Computed values

C22H12S4 [P-1] by HSE06+D3(BJ) (remark: doubtful: the cell isn't fully relaxed) → volume 10.7 Å³/atom; vs observed: volume = 10.92 Å³/atom (93 K, diffraction)
CuNiAl12 [R-3], ε_[11-20] = -0.5%, uniaxial by EAM (force field) → volume 15.9 Å³/atom